First-principles data

LDA gives rhombohedral germanium telluride an atomic volume of 25.7 Å^3/atom. In the lab, GeTe (Fm-3m) shows a volume of 27.27 Å³/atom (diffraction).
PBEsol gives PrAu₂Al₂ (P4/nmm) (ε_biax = -1.5% in the (110) plane) an atomic volume of 19.6 Å^3/atom.
optB88-vdW gives ordered PtSi₀.₂₅Ge₀.₇₅ (Pm) (ε_biax = +1% in the (001) plane) an atomic volume of 17.1 Å^3/atom.
GFN1-xTB (tight binding) predicts that NbSSe (R3m) (ε_biax = -1.6% in the (0001) plane) has an atomic volume of 16.0 Å^3/atom.